DFT results

Formula & Space group & System & Method & Result & measured \\
\hline
Nb$_{2}$Si & I4/mcm, No. 140 & - & linear response in r²SCAN & r2SCAN electron-phonon coupling strength 0.40 & - \\
manganese orthogermanate & I$\bar{4}$, No. 82 & - & r²SCAN+U & site magnetic moment (max.) 4.06 μ_B; spontaneous magnetization 0.00 T; min(E$_{non}$-FM) − E$_{FM}$ -80.2 meV per magnetic atom & - \\
(211)-oriented TaNb$_{4}$Fe$_{4}$Si$_{4}$ surface & I4/m, No. 87 & - & DFT (r2SCAN) & surface formation energy 2.63 J/m2 & - \\
NaCuSn$_{2}$F$_{10}$·2H$_{2}$O & P1, No. 1 & - & DFT (r2SCAN) & mean atomic volume 12.3 Å^3/atom & - \\
MgV$_{2}$Se$_{4}$ & P2$_{1}$/m, No. 11 & - & r²SCAN+rVV10 & ΔH$_{f}$ -1.06 eV/atom & - \\
Rb$_{3}$SbTe$_{4}$ & R3c, No. 161 & - & r²SCAN+rVV10 & shear modulus 4 GPa; Young modulus 11 GPa & - \\
MgZrSnO$_{4}$ & P2$_{1}$/c, No. 14 & - & r²SCAN+rVV10 & mean atomic volume 13.5 Å^3/atom & - \\
LaGaO2 & P21 & - & DFT (r2SCAN) & ρ$_{calc}$ 6.03 g/cc; E$_{hull}$ (compound itself excluded from the hull) 65 meV atom⁻¹; cohesive energy E$_{c}$ 5.83 eV/atom; total density of states (TDOS) at E$_{F}$ 0.08 per eV per atom & - \\
ZrMoO4 & P21/c & - & DFT (r2SCAN) & ΔH$_{f}$ -2.79 eV/atom & - \\
Fe$_{3}$AsO$_{6}$ & R3, No. 146 & - & r²SCAN+U & theoretical lowest direct bandgap 1.98 eV & - \\
(210)-oriented B20 manganese monosilicide surface & P2$_{1}$3, No. 198 & - & DFT (r2SCAN) & surface formation energy 1.85 J/m2 & - \\
CuCoO$_{2}$ & P6$_{3}$/mmc, No. 194 & - & r²SCAN+U & ΔH$_{f}$ -1.06 eV/atom & - \\
blossite (copper pyrovanadate) & - & - & DFT (r2SCAN) & site magnetic moment (max.) 0.65 μ_B; spontaneous magnetization 0.00 T; min(E$_{non}$-FM) − E$_{FM}$ -10 meV per magnetic atom & ordered moment 0.93 μB (for Cu, neutron diffraction) \\
tetragonal cobalt(II) selenide & P4/nmm, No. 129 & - & r²SCAN+rVV10 & ΔH$_{f}$ -0.20 eV/atom & CoSe (P63/mmc): formation enthalpy -14.6 kcal/mol (298 K) \\
AcPtPb & P6$_{3}$/mmc, No. 194 & - & the relaxation of a second structure type (r²SCAN) & change in DFT band gap on going to the half-Heusler structure 0.00 eV; ΔV/V$_{initial}$ (initial phase → half-Heusler) 5.7 % & - \\
C11b FeAl$_{2}$ & - & spin polarisation off & DFT (r2SCAN) & bulk elastic modulus 164 GPa & - \\
Zn$_{2}$GeO$_{3}$ & P2$_{1}$/c, No. 14 & - & DFT (r2SCAN) & ρ$_{calc}$ 5.17 g/cc; E$_{hull}$ (compound itself excluded from the hull) 52 meV atom⁻¹; cohesive energy E$_{c}$ 4.07 eV/atom & - \\
Hf2TiO6 & Pbcn & - & DFT (r2SCAN) & magnetic moment 0.00 μ_B/atom & - \\
Ag$_{3}$B$_{2}$ & P$\bar{1}$, No. 2 & - & DFT (r2SCAN) & mean atomic volume 13.3 Å^3/atom & - \\
Th$_{11}$Os$_{14}$Ta$_{4}$B$_{2}$O$_{20}$ & P4/mmm, No. 123 & - & DFT (r2SCAN) & ΔH$_{f}$ -2.54 eV/atom & - \\
(131)-oriented In$_{4}$Ga$_{3}$P$_{3}$Se$_{6}$ surface & F222, No. 22 & - & r²SCAN+rVV10 & surface formation energy 0.66 J/m2 & - \\
WFe$_{5}$P$_{3}$ & Amm2, No. 38 & - & DFT (r2SCAN) & ρ$_{calc}$ 8.54 g/cc; E$_{hull}$ (compound itself excluded from the hull) 51 meV atom⁻¹; cohesive energy E$_{c}$ 4.87 eV/atom; total density of states (TDOS) at E$_{F}$ 0.47 per eV per atom & - \\
BaClF5 & P21/m & - & DFT (r2SCAN) & theoretical lowest direct bandgap 4.02 eV & - \\
K$_{2}$MnBr$_{4}$Cl$_{2}$ & C2/m, No. 12 & - & r²SCAN+U+rVV10 & spin-spiral energy gain over the lowest collinear state 0.0 meV per magnetic atom; deviation from collinearity of the nearest mutually rotated spins in the spin spiral 0.00 degrees; spin-spiral rotation angle per unit length 0 ° per nm & - \\